DFT results

Q: What does PET-MAD-S 1.6 (machine-learned potential) give for Cs2TeI6 (space group Fm-3m)?
A: The E_f is -1.12 eV per atom.

Task: estimate the WC result for L11 AuCu (remark: doubtful: it includes the strain energy of another functional's geometry).
Answer: E_f 0.06 eV per atom
Experimentally, AuCu (P4/mmm) has a formation enthalpy of -18 kJ/mol (320 K).

Q: What does PET-OMat-S (machine-learned potential) give for the lithium copper hydride LiCuH (space group P4/mmm, #123) (remark: doubtful: it relaxed to a cell whose proportions differ from the given one's by over 8%)?
A: The E_f is 0.01 eV per atom.

Q: What does r2SCAN give for CaYCuZn (space group F-43m)?
A: The E_f is -0.20 eV per atom.